{"formula": "Al₂Zr₃O₆(BO₃)₂", "sg": "R3̄, no. 148", "xc": "r²SCAN", "theoretical band gap [eV]": 3.76}
{"formula": "BaCuScS₃", "sg": "Cmcm, no. 63", "xc": "HSE06", "theoretical band gap [eV]": 1.76, "observed": "optical gap 2.06 eV (at an unstated temperature, by diffuse reflectance, on a powder)"}
{"formula": "LiBiCl₄", "sg": "I4₁/a, no. 88", "xc": "r2SCAN+rVV10", "theoretical band gap [eV]": 4.01}
{"formula": "Ga₂₂O₅Se₂₃", "sg": "Cm, no. 8", "xc": "r²SCAN", "theoretical band gap [eV]": 0.96}
{"formula": "MgAs₄", "sg": "P4₁2₁2, no. 92", "xc": "HSEsol", "theoretical band gap [eV]": 1.40}
{"formula": "GeSe", "sg": "R3̄m, no. 166", "xc": "HSE06", "theoretical band gap [eV]": 0.11, "observed": "GeSe (orthorhombic): band gap 1.2 eV (approximate value)"}
{"formula": "CuCd₂AlTe₄", "sg": "I4̄2m, no. 121", "xc": "HSE06", "theoretical band gap [eV]": 1.84}
{"formula": "CsBaSb", "sg": "P6₃/mmc, no. 194", "xc": "HSE06", "theoretical band gap [eV]": 1.04}
{"formula": "MgMoN₂", "sg": "P6₃/mmc, no. 194", "xc": "HSE06", "theoretical band gap [eV]": 1.26}
{"formula": "SrCa₆Pd₃O₁₂", "sg": "P1, no. 1", "xc": "r²SCAN", "theoretical band gap [eV]": 1.90}
{"formula": "PbNb₂O₆", "sg": "P3̄1m, no. 162", "xc": "HSE06", "theoretical band gap [eV]": 3.27}
{"formula": "MgAl₂Si₃O₁₀", "sg": "P1̄, no. 2", "xc": "HSE06", "theoretical band gap [eV]": 7.58}
{"formula": "Mg₃Cd₅SbN", "sg": "P4mm, no. 99", "xc": "r²SCAN", "theoretical band gap [eV]": 0.00}
{"formula": "Li₂GeSe₃", "sg": "Imm2, no. 44", "xc": "HSE06", "theoretical band gap [eV]": 1.53}
{"formula": "Ta₉Ru₇", "sg": "Pm3̄m, no. 221", "xc": "r²SCAN", "theoretical band gap [eV]": 0.00}
{"formula": "TlGaSi₂O₆", "sg": "P1, no. 1", "xc": "HSE06", "theoretical band gap [eV]": 5.05}